Crystal, Symmetry, Case, Theory, Remark, Result, experiment
Mn-Fe-Co compound Mn4FeCo3, Pmmm, -, PBEsol, -, magnetic moment per atom 1.9 μ_B/atom, -
Cu3TaS3Te, R3m, -, SCAN, doubtful: it includes the strain energy of another functional's geometry, formation energy from the elements -0.6 eV per atom, -
orthorhombic germanium monosulfide, -, -, rev-vdW-DF2, -, strong-absorption onset (α = 10 μm⁻¹) 1.811 eV; 589 nm reflectivity 45.14 %; RI at 589 nm 4.843; RI at 193 nm 1.137; extinction coefficient κ (λ = 193 nm) 2.566, refractive index 3.267 (at 589 nm)
hafnium zirconium palladium sulfide HfZrPdS6, P1, +2% equibiaxial strain in (010), r2SCAN+D3(BJ), -, mh* (harmonic average over directions) 0.647 m_0; strain-induced change in total energy 7.651 meV atom⁻¹; avg. in-plane stress (+ = tension) 2.784 GPa, -
SZO (SrZrO3), Cmcm, under 7.5 GPa pressure, r2SCAN, -, mean atomic volume 13 Å3/atom, SrZrO3 (Pnma) at ambient pressure: volume 13.79 Å³/atom (diffraction)
Hf3Zr3PtSb2, P-62m, -, r2SCAN+rVV10, -, mean atomic volume 21 Å3/atom, -
cobalt platinum bromide CoPtBr6, C2/m, antiferromagnetic order between adjacent (110) planes, TASK, -, magnetic moment per atom 0.0 μ_B/atom, -
indium telluride In3Te, Imm2, -, HSEsol, -, density of electronic states g(E) within roughly 0.2 eV on either side of the Fermi level 0.247 states/eV per atom; Fermi velocity averaged over the Fermi surface 10.69 10⁵ m/s, -
Pt2P, I4/mcm, on the lattice of Ni2P, SCAN+rVV10, "doubtful: a control may not isolate what it is meant to, or may not be quite as described", density of electronic states g(E) within roughly 0.4 eV on either side of the Fermi level 0.441 states/eV per atom, -
Ti-Co-Al compound Ti2Co3Al, P4/mmm, -1.5% equibiaxial strain in (001), PBEsol, -, a-axis lattice constant 2.862 Å; unit cell dimension c 8.861 Å; mass density 6.852 g/cc; average nearest-neighbor distance 2.496 Å; minimum first-shell coordination distance d_min of Al 2.494 Å; longest center-to-vertex distance in the Al coordination polyhedron 2.494 Å, -
ordered ZrW0.5Mo0.5, P4mm, -, MACE-MPA-0 (machine-learned potential), -, incompressibility 153 GPa, -
C18H12F4, P-1, under uniaxial strain of -1% in the [010] direction, rVV10, doubtful, CBM effective mass 1.92 m_0, -